First-principles data

monoclinic chromium(III) chloride was studied in hybrid DFT (HSE06), where its net spin moment equals 0.8 μB/atom. In the lab, CrCl3 (rhombohedral low-temperature phase, R-3) shows a saturation moment per atom of 0.75 μB (in a saturating field, 2 K, magnetization).